PbSnSSe (P2/m), -1% uniaxial strain along [100] by DFT (r2SCAN) => lattice constant a 7.275 Å, lattice constant b 4.250 Å, lattice constant c 7.388 Å, density 6.739 g/cm³, mean distance to the nearest neighbour 2.976 Å, shortest distance from Sn to its first shell of neighbours 2.957 Å
RbK4CuSb2 (R-3m) by hybrid DFT (HSE06) => lattice constant a 5.997 Å, lattice constant c 28.55 Å, density 3.075 g/cm³, mean distance to the nearest neighbour 3.192 Å
LaCuO2 (C2/m) by hybrid DFT (HSE06) => lattice constant a 6.637 Å, lattice constant b 3.832 Å, lattice constant c 6.110 Å, density 5.377 g/cm³, mean distance to the nearest neighbour 1.972 Å, mean distance from La to its 6 nearest neighbours 2.441 Å
eta-AuSn4 (Ccce), -1.6% uniaxial strain along [001] by DFT (r2SCAN) => lattice constant a 6.524 Å, lattice constant b 12.10 Å, lattice constant c 6.428 Å, density 8.792 g/cm³, mean distance to the nearest neighbour 2.891 Å, shortest distance from Au to its first shell of neighbours 2.891 Å; vs experiment: AuSn4 (Ccce): a = 6.516 Å (298 K, Bond X-ray diffractometry, on the paper's own axes); unstrained AuSn4 (η, PtSn4 type, Aea2): density 9.2 g/cm³
Zn2Sn2P3Sb (C2) by hybrid DFT (HSE06) => lattice constant a 13.01 Å, lattice constant b 5.824 Å, lattice constant c 5.842 Å, density 4.886 g/cm³, mean distance to the nearest neighbour 2.462 Å, β of the conventional cell 116.5 °
TiS2 (P6_3mc), +1.6% biaxial strain in the (0001) plane by r2SCAN+D3(BJ) => lattice constant a 3.458 Å, lattice constant c 11.52 Å, density 3.117 g/cm³, mean distance to the nearest neighbour 2.428 Å, shortest distance from S to its first shell of neighbours 2.427 Å, longest distance from S to its first shell of neighbours 2.431 Å; vs experiment: unstrained TiS2 (hexagonal, P-3m1): density 3.22 g/cm³
half-Heusler CuMgBi, at 3 GPa by DFT (r2SCAN) => lattice constant a 6.270 Å, density 7.997 g/cm³, mean distance to the nearest neighbour 2.715 Å, mean distance from the Mg site to its 4 nearest neighbours 2.715 Å; vs experiment: CuMgBi (cubic fluorite-like, F-43m) at ambient pressure: a = 6.256 Å
Sc2AlN3 (P-3m1) by DFT (r2SCAN) => lattice constant a 3.091 Å, lattice constant c 7.532 Å, density 4.233 g/cm³, mean distance to the nearest neighbour 2.165 Å, shortest distance from Al to its first shell of neighbours 2.109 Å, longest distance from Al to its first shell of neighbours 2.109 Å
SrCa2LaNi (P4/mmm) by DFT (r2SCAN) => lattice constant a 5.849 Å, lattice constant c 5.328 Å, density 3.329 g/cm³, mean distance to the nearest neighbour 3.027 Å
MAX-phase V2CGe by DFT (r2SCAN) => lattice constant a 3.001 Å, lattice constant c 12.03 Å, density 6.599 g/cm³, mean distance to the nearest neighbour 2.177 Å, shortest distance from V to another atom 2.035 Å; vs experiment: a = 2.999, c = 12.242 Å (293 K, powder XRD), density 6.5 g/cm³
CdAl4P4Te (R3m), -2% uniaxial strain along [11-20] by DFT (r2SCAN) => lattice constant a 3.962 Å, lattice constant c 50.44 Å, density 3.475 g/cm³, mean distance to the nearest neighbour 2.417 Å, shortest distance from P to its first shell of neighbours 2.384 Å, longest distance from P to its first shell of neighbours 2.483 Å
ErSBr (Pmmn) by rVV10 (remark: doubtful) => lattice constant a 4.093 Å, lattice constant c 7.847 Å